First-principles data

[GGA-PBEsol] rutile-type MoO₂: volume per atom = 11 Å³/atom; vs lab value: volume = 11.02 Å³/atom (diffraction)
[r²SCAN] AlSnS2 (I4/mcm), (100) surface, 15.6 Å film: E_surf = 0.1 J/m2
[PBEsol+DMFT] Co2NiCuAl4 (P4/mmm), neutral Ni-on-Cu antisite, 32-atom cell: largest lasting magnetic moment of any d shell in the paramagnetic regime = 0.303 μ_B, maximum short-time (τ = 0) d-shell moment = 1.341 μ_B
[LDA] Ga₃AlPSb₃ (P3m1), (11-20) face, 6.3 Å thick film: electron affinity χ = 4.6 eV
[HSE06] ZnGa₄Al₅ (P2/m), (110) face, 6.1 Å thick film: workfunction = 4.4 eV
[BEEF-vdW] Ag₈Cu (P-31m), (0001) face, 6.9 Å thick film (remark: doubtful: it includes the strain energy of another functional's geometry): E_surf = 0.7 J/m2
[HSE06+D3(BJ)] HgP₂ (Cm), As(P) defect (site 2 of 2), substituted fraction x = 1/24: calculated largest gap near E_F = 0.704 eV, calculated E_LUMO − E_HOMO = 0.704 eV
[r²SCAN] Cd₂Zn₄S₃Se₃ (P3m1), Sb(S) defect (site 1 of 3), substituted fraction x = 1/12: lattice parameter a = 4.005 Å, c = 20.13 Å, ⟨d_NN⟩ (dopant site, 4-fold coordination) = 2.611 Å, change in cell volume per atom = 1.435 %